Computed values

## Ca4IrO6 (R-3c)
PBE0 results
calculated VBM–CBM gap: 2.13 eV

## Ba8HfTi7O24 (I4mm)
r²SCANh results
calculated VBM–CBM gap: 3.11 eV

## Ruddlesden-Popper barium orthostannate (I4/mmm)
HSE06 hybrid DFT results
calculated VBM–CBM gap: 4.36 eV

## I-copper tungsten selenide
HSE06 hybrid DFT results
calculated VBM–CBM gap: 1.97 eV

## ordered MgSn0.5Si0.5N2 (I-42m)
HSE06 hybrid DFT results
calculated VBM–CBM gap: 2.67 eV

## TiMn (Pm-3m)
r2SCAN meta-GGA results
calculated VBM–CBM gap: 0.00 eV

## Mg2InN (P63/mmc)
HSE06 hybrid DFT results
calculated VBM–CBM gap: 0.00 eV

## Te2SO7 (Pmn21)
HSE06 hybrid DFT results
calculated VBM–CBM gap: 4.96 eV

## Gd3CuO6 (P-1)
HSE06 hybrid DFT results
calculated VBM–CBM gap: 2.25 eV

## Ba3Se2S (P-3m1)
HSE06 hybrid DFT results
calculated VBM–CBM gap: 2.86 eV

## CdGa4As4S (R3m)
HSE06 hybrid DFT results
calculated VBM–CBM gap: 1.18 eV

## SrLa2Mg3Sb2O12 (P1)
r²SCANh results
calculated VBM–CBM gap: 5.26 eV

## Ba5Bi3O (I4/mcm)
r2SCAN meta-GGA results
calculated VBM–CBM gap: 0.38 eV

## Cu2CdGeTe3S (Cm)
HSE06 hybrid DFT results
calculated VBM–CBM gap: 0.76 eV

## CsPbPS4 (Pnma)
HSE06 hybrid DFT results
calculated VBM–CBM gap: 3.20 eV

## CuGaCr4Te8 (F-43m)
HSE06 hybrid DFT results
calculated VBM–CBM gap: 0.00 eV

## ordered Ga0.5Al0.5Sb (I-42d)
G0W0 with spin-orbit coupling results
calculated VBM–CBM gap: 1.34 eV

## Gd2AsO5 (P4/n)
HSE06 hybrid DFT results
calculated VBM–CBM gap: 4.17 eV

## Sr3SiO (Pnma)
r²SCAN+rVV10 results
calculated VBM–CBM gap: 0.49 eV
expt.: band gap 0.84 eV (powder, diffuse reflectance)

## LaNb7O12 (P21/c)
DD-r²SCANH with spin-orbit coupling results
calculated VBM–CBM gap: 1.18 eV

## Y5SbTe4 (I4/mmm)
r²SCAN+rVV10 results
calculated VBM–CBM gap: 0.00 eV

## Y4C2F (R-3m)
HSE06 hybrid DFT results
calculated VBM–CBM gap: 0.00 eV

## LiYMgMoO6 (P21)
r2SCAN meta-GGA results
calculated VBM–CBM gap: 3.10 eV

## KLaTe2 (R-3m)
HSE06 hybrid DFT results
calculated VBM–CBM gap: 2.20 eV